Calculated properties

1. In5AlAs2Sb4 in P3m1: HISS+SOC average volume per atom 31 Å3/atom
2. monoclinic PtCaBaO$_{3}$ in C2/m: DFT (PBEsol) average volume per atom 15 Å3/atom
3. calcite-type ZnCO$_{3}$, at 4.5 GPa: DFT-LDA average volume per atom 9 Å3/atom [experimental value: ZnCO3 (R-3c) at ambient pressure: volume 9.39 Å³/atom (diffraction)]
4. rhombohedral GaCoBa$_{2}$ in R3m, uniaxial strain ε = +1% along [11-20]: PET-OMat-S (machine-learned potential) average volume per atom 36 Å3/atom
5. rhombohedral NaScS$_{2}$ in R-3m: r2SCAN meta-GGA average volume per atom 20 Å3/atom
6. triclinic ordered AuHgScTe$_{0.5}$S$_{2.5}$ in P1: r2SCAN+SOC average volume per atom 26 Å3/atom
7. tetragonal Sn$_{4}$RuMn in I422: DFT (PBEsol) average volume per atom 19 Å3/atom
8. cubic InAg$_{2}$Hf in Fm-3m: PET-OMAD-S (machine-learned potential) average volume per atom 19 Å3/atom
9. Cd3Hg3Se5Te in P3m1, -1% biaxial strain in the (10-10) plane: N12 average volume per atom 30 Å3/atom
10. tetragonal BiCuOTe in P4/nmm, uniaxial strain ε = +1.5% along [100]: DFT (PBEsol) average volume per atom 19 Å3/atom
11. tetragonal Al$_{4}$NSb$_{3}$ in I-42m: DFT-LDA average volume per atom 22 Å3/atom
12. tetragonal MnSr$_{2}$O$_{2}$F$_{2}$ in I4/mmm: HSE06 hybrid DFT (remark: not the ground state) average volume per atom 14 Å3/atom
13. tetragonal ZnCdOS in P4/nmm: HSE06 hybrid DFT average volume per atom 17 Å3/atom
14. Ti3Si4C7 in R3m, +2% biaxial strain in the (10-10) plane: BEEF-vdW average volume per atom 12 Å3/atom
15. rhombohedral MoTa$_{2}$N$_{3}$ in R32, uniaxial strain ε = +1% along [0001]: vdW-DF3-opt1 average volume per atom 11 Å3/atom
16. rhombohedral Zn$_{3}$GaHf$_{2}$ in R-3m: PET-OMAD-S (machine-learned potential) average volume per atom 16 Å3/atom
17. tetragonal ordered In$_{0.75}$Ga$_{0.25}$As in P-4m2, +1.5% equibiaxial strain in (110): r2SCAN meta-GGA average volume per atom 27 Å3/atom
18. monoclinic TiTa$_{3}$C$_{2}$ in Pm: PET-OMAD-S (machine-learned potential) average volume per atom 13 Å3/atom
19. LaRuNAs in P4/nmm: DFT (PBEsol) average volume per atom 17 Å3/atom
20. rhombohedral KBrCl$_{2}$ in R-3m: DFT (PBEsol) average volume per atom 28 Å3/atom
21. orthorhombic AuPd$_{3}$ in Cmmm: optB88-vdW average volume per atom 16 Å3/atom
22. trigonal Ag$_{2}$GeSTe$_{2}$ in P3m1: r2SCAN+SOC average volume per atom 23 Å3/atom
23. rhombohedral TiY$_{2}$CaO$_{6}$ in R3: MACE-MPA-0 (machine-learned potential) average volume per atom 14 Å3/atom
24. cubic Mo$_{5}$V$_{3}$ in Im-3m: DFT (PBEsol) average volume per atom 14 Å3/atom
25. hexagonal V$_{2}$TaC$_{3}$ in P-6m2: DFT (PBEsol) average volume per atom 10 Å3/atom
26. trigonal Pt$_{2}$SnSe$_{6}$ in P-3m1, +1.5% equibiaxial strain in (0001): HSE06+D3(BJ) average volume per atom 21 Å3/atom
27. tetragonal Ba$_{2}$SH$_{2}$ in I4/mmm: B1WC average volume per atom 22 Å3/atom
28. Ti4LiCu in Cmmm: BEEF-vdW average volume per atom 16 Å3/atom
29. AgInTe2 in I-42d, at 2 GPa: r2SCAN meta-GGA average volume per atom 33 Å3/atom [experimental value: AgInTe2 (I-42d) at ambient pressure: volume 33.02 Å³/atom (diffraction)]
30. cubic MoWTiTa in F-43m: r2SCAN meta-GGA average volume per atom 16 Å3/atom
31. tetragonal SnPt$_{5}$Si in P4/mmm: r2SCAN+SOC average volume per atom 16 Å3/atom
32. MgSF in C2/m: vdW-DF-cx average volume per atom 17 Å3/atom